| compound | symmetry | system | method | result | observed |
|---|---|---|---|---|---|
| TiSn3O5 | P21/c | - | r²SCAN+rVV10 | volume 15 Å³/atom | - |
| monoclinic aluminum oxide | C2/m | - | r²SCAN+U | volume 9 Å³/atom | volume = 9.37 Å³/atom (diffraction) |
| TlBaF5 | P212121 | gap: HSE06, wavelength: 589, thickness: 500 | r²SCAN+rVV10 | calculated Kane energy of the transition across the least direct gap 0.47 eV | - |
| C14 NbFe$_2$ | - | - | r²SCAN | shear modulus 94 GPa; Young's modulus 238 GPa | - |
| orthorhombic VZn | Cmmm | - | r²SCAN | density 7.10 g/cm³; cohesive energy 3.15 eV/atom; states at Fermi level 0.442 per eV per atom | - |
| Li4Mn9Fe2GeO16 | P-4m2 | - | r²SCAN+U | magnetisation with spins free to turn 0.18 T; net moment per magnetic atom with spins free to turn 0.56 μB | - |
| orthorhombic LiMnP | Pnma | - | HSE06 | calculated band gap 1.5 eV | - |
| triclinic Cu$_2$RuO$_6$ | P$\bar{1}$ | - | r²SCAN | formation energy -0.7 eV/atom | - |
| PdSb2O6 | P-31m | - | r²SCAN | density 6.69 g/cm³; cohesive energy 4.13 eV/atom | - |
| cubic V$_3$Ga$_2$N | P4$_1$32 | - | r²SCAN | density 7.22 g/cm³; cohesive energy 4.77 eV/atom; states at Fermi level 0.454 per eV per atom | density = 7.01 g/cm³ (cubic, calculated from X-ray cell) |
| tetragonal TiMnH | P4/nmm | - | r²SCAN | bulk modulus 99 GPa | - |
| Mg4BeSi5F30 | P1 | - | r²SCAN | density 3.15 g/cm³; energy above competing phases 29 meV/atom; cohesive energy 5.05 eV/atom | - |
| Sc6Ni8Ru8Si7 | Fm-3m | - | r²SCAN | volume 14 Å³/atom | - |
| LaHfSbO5 | I-4m2 | - | the learned potential PET-MAD, at its own relaxed structure and not DFT's | volume in a learned potential, at its own relaxed structure 15.16 Å³ per atom; formation energy in a learned potential, at its own relaxed structures -2.988 eV per atom; energy above rivals in a learned potential, at its own relaxed structures 108 meV per atom | - |
| cubic rhodium triantimonide | Im$\bar{3}$ | NM calculation | r²SCAN+rVV10 | formation energy -0.4 eV/atom | RhSb3 (Im-3): formation enthalpy = -135.2 kJ/mol (powder, high-temperature direct synthesis calorimetry) |
| Be4NiO5 | R3m | - | r²SCAN | formation energy -2.5 eV/atom | - |
| GaRuNbO6 | P-1 | - | r²SCAN | magnetic moment 0.0 μB/atom | - |
| vanadium dioxide(M1) | - | - | r²SCAN | density 4.72 g/cm³; energy above competing phases 15 meV/atom; cohesive energy 6.07 eV/atom; states at Fermi level 0.42 per eV per atom | density = 4.65 g/cm³ (specific gravity), cohesive energy = 5.96 eV per atom (heats of formation) |
| (11$\bar{2}$0)-oriented trigonal Mg$_2$ZnP$_2$ surface | P3m1 | - | r²SCAN | surface energy 0.9 J/m2 | - |
| orthorhombic Ca$_3$Ti$_3$Cu$_4$ | Pmmn | - | r²SCAN | volume 21 Å³/atom | - |
| tetragonal Co$_4$Zn | I4/m | - | r²SCAN | magnetic moment 1.4 μB/atom | - |
| triclinic MnFe$_3$F$_{10}$ | P1 | - | r²SCAN+U | largest atomic moment 4.14 μB; magnetisation 0.00 T; lead of parallel spins over the best other order -86 meV per magnetic atom | - |
| triclinic Cu$_3$NiO$_5$ | P$\bar{1}$ | - | r²SCAN+U | formation energy -0.8 eV/atom | - |
| SrMn2P2 | P-3m1 | - | the RPA on formation and cohesion (on r²SCAN's orbitals) | cohesive energy by the RPA 3.55 eV per atom | - |